First-principles data

Calculations on a two-dimensional (2D) nanosheet of ordered GaSe0.75S0.25 in Cm, no. 8 (1 monolayer) with r2SCAN+D3(BJ) yield a calculated band gap of 2.55 eV.

With PBEsol, we obtain for the (11-20) surface of Ga2AuBi3 in P6/mmm (10.9 Å film) a workfunction of 4.21 eV.

With PBE, we obtain for a (001) slab of ordered Hf0.5Ti0.5O2 in C2/m, no. 12 (19.5 Å thick layer) an ionisation energy of 8.40 eV.

Calculations on α-titanium in P6_3/mmc, no. 194 with PBE yield an atomic volume of 17.3 Å3/atom. When it is measured, the volume is 17.66 Å³/atom (diffraction).

Calculations on ordered GaSb0.25P0.75 in P-43m, no. 215 with PBE yield a crystallographic density D_x of 4.464 g/cm3, a ⟨d_NN⟩ of 2.443 angstrom, a cell length a of 5.684 angstrom, an average distance between Sb and its 4 nearest neighbours of 2.583 angstrom and an average distance between P and its 4 nearest neighbours of 2.423 angstrom.

Calculations on neutral Ta_i in half-Heusler TaRuSb (24-atom supercell, referenced to the pure elements) with PET-OMat-S (machine-learned potential) yield an energy of formation of 1.53 eV.

With PBEsol, we obtain for a neutral W vacancy in WAl5 in P6322 (36-atom cell) a mean radial displacement of the defect's first coordination shell (positive outward) of 0.000 angstrom and a max. displacement of host atoms of 0.049 angstrom.

Calculations on IrCo2Ni intermetallic in P3m1, no. 156 with revPBE (remark: doubtful: it includes the strain energy of another functional's geometry) yield a heat of formation of 0.08 eV per atom.